DFT results

Q: What does r²SCAN give for Nb4WSb4O19 (space group Cc)?
A: The E_f is -2.30 eV/atom.

Q: What does r²SCAN give for Ag3SbO4 (space group P4122, tetragonal)?
A: The E_f is -0.77 eV/atom.

Q: What does r²SCAN+U give for CuFe2Mo3O12 (space group P-1)?
A: The E_f is -1.73 eV/atom.

Task: estimate the r²SCAN result for Li3Zr12O8N8 (space group R-3m, rhombohedral).
Answer: E_f -2.42 eV/atom

Q: What does r²SCAN give for RaAl4 (space group I4/mmm)?
A: The E_f is -0.19 eV/atom.

Task: estimate the r²SCAN result for Mg3AlV8O16 (space group P-4m2, tetragonal).
Answer: E_f -2.78 eV/atom

Task: estimate the HSE06+D3 result for Ag2Mo4S9 (space group P21).
Answer: E_f -0.74 eV/atom

Task: estimate the r²SCAN result for NiRhAl2 (space group Fm-3m).
Answer: E_f -0.86 eV/atom

Task: estimate the r²SCAN+rVV10 result for CoGaS3 (space group R3m, rhombohedral).
Answer: E_f -0.61 eV/atom

Task: estimate the r²SCAN result for PtGa (space group P63/mmc, hexagonal).
Answer: E_f -0.59 eV/atom
As measured, PtGa (P213) has a formation enthalpy of -114.6 kJ/mol (298 K, direct synthesis calorimetry).

Task: estimate the r²SCAN result for Na15CuMo8O32 (space group R-3m).
Answer: E_f -2.18 eV/atom

Task: estimate the HSE result for Tb2GaAlO6 (space group P21/c, monoclinic).
Answer: E_f -3.15 eV/atom